First-principles data

ordered Rb₀.₇₅K₁.₂₅O in Cm was studied in r²SCAN, where its ΔHf equals -1.1 eV per atom.
Lu₂TlAsS₂ in P3̄m1 was studied in rev-vdW-DF2, where its V/N equals 24 A^3/atom.
Ir₄LaCa in R3̄m was studied in r²SCAN, where its D_calc equals 14.20 g/cc, its ΔE vs. competing phases equals 8 meV per atom, its E_coh equals 6.41 eV per atom and its density of states at the Fermi level equals 1.00 per eV per atom.
Within G0W0 with spin-orbit coupling, Tl₂TeBr₆ in Fm3̄m is found to have a calculated electronic band gap of 2.9 eV. Experimentally, Tl2TeBr6 (P4/mnc) has an optical gap of 2.06 eV (optical).
CaNi5Si3 in Cmcm was studied in r²SCAN, where its D_calc equals 5.67 g/cc, its ΔE vs. competing phases equals -34 meV per atom, its E_coh equals 4.97 eV per atom and its density of states at the Fermi level equals 0.43 per eV per atom.
VK₃O₃S in P2₁/m was studied in HSE06, where its calculated electronic band gap equals 4.3 eV.
cubic potassium metaniobate was studied in r²SCAN, where its ΔHf equals -2.8 eV per atom. When KNbO3 (orthorhombic perovskite, Amm2) is measured, the formation enthalpy is -1336 kJ/mol (powder, 298 K, oxide melt solution calorimetry with thermochemical cycle).
LuAsSe in Pnma was studied in r²SCAN, where its D_calc equals 8.57 g/cc, its ΔE vs. competing phases equals 10 meV per atom, its E_coh equals 4.77 eV per atom and its density of states at the Fermi level equals 0.01 per eV per atom.
Within diffusion Monte Carlo on cohesion (with LDA's fixed nodes), LiCaSb in Pnma is found to have a cohesive energy E_coh from diffusion quantum Monte Carlo of 3.11 eV per atom.
Within r²SCAN, VHF₄ in C2/m is found to have a D_calc of 2.80 g/cc and an E_coh of 4.46 eV per atom.
GaV₂N MAX phase was studied in r²SCAN, where its ΔHf equals -0.9 eV per atom.
Within PBE, Mn3N2 in I4/mmm is found to have a net magnetic moment μ of 0.0 μ_B/atom.